Experiment gives unstrained Au2Al (phase not stated) a band gap of 0 eV (metallic, no gap). With SOGGA, we obtain for MoSi2-type Au2Al (space group I4/mmm) (+1% biaxial strain in the (001) plane) a computed band gap of 0.0 eV.
With HSE, we obtain for tetragonal NbRuRhAl (space group I-4m2, no. 119) (on the lattice of NbRuNiAl) a computed band gap of 0.0 eV.
With BEEF-vdW, we obtain for monoclinic Hf3NbPd8 (space group C2/m, no. 12) (on the lattice of NbV3Pd8) a computed band gap of 0.0 eV.
Calculations on L11-ordered AuCu with GGA-PBEsol yield a computed band gap of 0.0 eV.
Calculations on CaMg5As4 (space group P-3m1) (-3% biaxial strain in the (10-10) plane) with HSE yield a computed band gap of 1.4 eV.
When TiIrSb (F-43m) is measured, the optical gap is 2.4 eV (diffuse reflectance). Calculations on half-Heusler TiIrSb (space group F-43m) with AK13 yield a computed band gap of 1.0 eV.
Calculations on monoclinic AlLa2 (space group C2/c, no. 15) with HSE yield a computed band gap of 0.0 eV.
Calculations on MgSeS (space group Cm) with HSE yield a computed band gap of 1.3 eV.